compound  symmetry  system  functional  remark  calculated bandgap [eV]  experiment
ordered Cd0.5Zn0.5Se  P3m1, #156  -  HSE06@PBE  -  1.64  Cd0.5Zn0.5Se (alloy, F-43m): band gap = 2.1 eV (experimental value quoted from Adachi's 2009 compilation)
TlNiFeTeS  C2221, #20  -  RPBE  not the ground state  0.00  -
GaTiCl6  R3, #146  -  DFT (LDA)  -  0.20  -
SbSI  P21/m, #11  -  PBEsol0  -  2.50  SbSI (phase not stated): band gap = 1.84 eV (indirect, microrods)
Si3Ge  Imm2  -  rSCAN  -  0.49  -
Nb2ScLaO8  I-4, #82  -  rSCAN  -  3.98  -
CuCl  P42/ncm  -  hybrid DFT (HSE06)  -  3.69  CuCl (F-43m): band gap = 3.4 eV (direct)
AlGaO3  R-3, #148  (10-11) surface, 12.2 Å thick  DFT (PBE)  -  2.49  AlGaO3 (alloy, R-3c): band gap = 6.45 eV (film, XPS energy-loss onset)
zinc blende CdSe  F-43m, #216  (110) surface, 6.4 Å thick  hybrid DFT (HSE06)  -  2.42  bulk CdSe (zincblende, F-43m): band gap = 1.7 eV (300 K)
SiH  P-3m1, #164  -  HSE06@PBE  -  2.73  -
HfS3  P21/m  sheet, 1 layer  PBE0@PBE  -  2.72  bulk HfS3 (ZrSe3 type, P21/m): optical gap = 1.95 eV (diffuse reflectance spectroscopy)
ordered Hf0.5Zr0.5O2  Pmmn, #59  -  HSE06@PBE  -  6.24  -